First-principles data

At the HSE06 level, MnLiPO₄ (space group Pna2₁) shows a largest atomic moment of 4.13 μB, a magnetisation of 0.00 T and a lead of parallel spins over the best other order of -3 meV per magnetic atom. In experiments on MnLiPO4 (olivine, Pnma), the ordered moment is 5.2 μB (for Mn, neutron diffraction).
At the r2SCAN level, Fe₂GeS₄ (space group I4̄2m) shows a volume of 20.8 Å³/atom.
According to PBE, RhV (space group P4/mmm) has a volume of 13.7 Å³/atom. In the lab, it shows a volume of 13.58 Å³/atom (diffraction).
According to HSE06, BaAgSeF (space group P4/nmm) has a calculated least direct gap of 2.24 eV, a density of 6.29 g/cm³ and an energy above competing phases of -39 meV/atom.
At the r2SCAN level, AgRbTe (space group P6₃/mmc) shows a net moment of 0.00 μB/atom.
At the r2SCAN+rVV10 level, Cd₃Tl₂Se₄ (space group P4̄m2) shows an energy of formation of -0.59 eV/atom.
According to r2SCAN, hexagonal Cu₅Yb (space group P6/mmm) has a net moment of 0.00 μB/atom.
According to r2SCAN, CsPb (space group C2/c) has an energy of formation of -0.40 eV/atom.
According to r2SCAN+rVV10, Y₂Pm₂S₃F₂ (space group R3̄m) (remark: 4f moments left out) has a net moment of 0.00 μB/atom.
According to r2SCAN, Hf6Rh7Al16 (space group Fm-3m) has a density of 8.10 g/cm³, an energy above competing phases of -30 meV/atom, a cohesive energy of 5.47 eV/atom and a states at Fermi level of 0.55 per eV per atom.
At the r2SCAN+rVV10 level, BaNiSi2O6 (space group I4/mmm) shows a net moment of 0.00 μB/atom.
According to PBEsol, ScTh2PSe4 (space group C2/c) has a rise of pressure for each kelvin at fixed volume and 300 K by PBEsol of 2.05 MPa/K.
According to r2SCAN+U, with Eu²⁺ and U = 5 eV, Eu₃AsBr₃ (space group Pm3̄m) has a position of the lowest empty 4f level by r2SCAN+U of 8.8 eV and a position of the highest filled 4f level by r2SCAN+U of -1.6 eV.
At the r2SCAN level, TiLi₃RbO₄ (space group I4/m) shows a density of 3.27 g/cm³, an energy above competing phases of 15 meV/atom and a cohesive energy of 4.89 eV/atom.
According to r2SCAN, In₃Rh₂Ti₃ (space group P6̄2m) has a calculated band gap of 0.00 eV.
According to r2SCAN, RuYGe (space group Pnma) has a volume of 18.6 Å³/atom.